First-principles data

2H-Au | DFT (PBE) | elastic constant C33 181.8 GPa | elastic constant C44 19.21 GPa | Poisson's ratio (Hill) 0.421 | speed of sound (longitudinal, polycrystalline) 3.044 km s⁻¹ | speed of sound (shear waves, polycrystal) 1.126 km s⁻¹ | θ_D from elastic constants 145.2 K [expt.: Au (Fm-3m): longitudinal speed of sound 3.24 km/s (polycrystal, 295 K), transverse speed of sound 1200 m/s (293 K, hard drawn); Au (phase not stated): Poisson's ratio 0.42 (rolled, annealed), Debye temperature 165 K (limit as T approaches 0 K)]
tetragonal Au2CuIn [P4/mmm], under biaxial strain of +1% in the (001) plane | DFT (PBE) | strain component in the direction normal to (001) -1.627 %
orthorhombic GeSi5W3 [Imm2], under biaxial strain of -1.6% in the (001) plane | DFT (PBE) | N(E) within ~0.2 eV of E_F 0.124 states/eV per atom | strain energy 11.50 meV atom⁻¹ | mean in-plane normal stress in the tension-positive convention -8.247 GPa
hexagonal FeIn2MnO6 [P-6m2] | DFT (PBEsol) | highest spin magnetic moment among all atomic sites 3.849 μ_B
tetragonal BiLaMnO [P4/nmm], under 4 GPa pressure | DFT (r2SCAN) | hole eff. mass (directional harmonic avg.) 0.362 m0 | highest spin magnetic moment among all atomic sites 4.086 μ_B
triclinic GeInO7ScSi [P1], under biaxial strain of +1.2% in the (001) plane | DFT (PBEsol) | calculated E_g^dir 3.260 eV
hexagonal BrCl2Rb3 [P-6m2], uniaxial [0001] strain of -2.4% | DFT (PBE) | strain energy 1.924 meV atom⁻¹ | uniaxial normal stress (compression negative) -0.615 GPa
tetragonal CaO3Ti [P4mm], fixed PbTiO3 cell | DFT (LDA) (remark: without LO-TO splitting) | highest-frequency Γ mode without LO–TO splitting 646 cm-1
rhombohedral AlGa2InO6 [R3] | revTPSS (remark: doubtful) | hole eff. mass (directional harmonic avg.) 1.740 m0
TiCu [P-6m2] | DFT (LDA) | N(E) within ~0.2 eV of E_F 0.986 states/eV per atom | Fermi-surface average of v_F 3.040 10⁵ m/s | elastic constant C11 135.5 GPa | elastic constant C12 165.3 GPa | elastic constant C13 94.79 GPa | elastic constant C33 287.2 GPa
orthorhombic GeO8Si2Sn [Cmmm], under 10 GPa pressure | HSE06@PBE | calculated bandgap energy 5.00 eV
delafossite AgN2Ta [R-3m], under biaxial strain of +0.5% in the (11-20) plane | DFT (PBE) | hole eff. mass (directional harmonic avg.) 0.338 m0 | strain energy 0.786 meV atom⁻¹ | mean in-plane normal stress in the tension-positive convention 1.990 GPa
tetragonal ErGdO8V2 [I-4m2], +1.2% [110]/[001] shear strain | DFT (PBE) | total magnetic moment per atom 0.83 μ_B/atom
Ag5CuSn2 [Pmm2], -2% biaxial strain in the (100) plane | DFT (PBEsol) | volume 17.2 Å3/atom
monoclinic MnPb2Si2Ti [C2/m] | DFT (PBEsol) | crystal density 8.289 g/cm³ | ⟨d_NN⟩ 2.673 angstrom | unit cell dimension a 8.900 angstrom | b-axis lattice constant 3.546 angstrom | c lattice constant 7.623 angstrom | β angle of the conventional unit cell 107.3 degrees
hexagonal Co5Cu3 [P-6m2] | PET-OMat-S (machine-learned potential) | bulk modulus B 167 GPa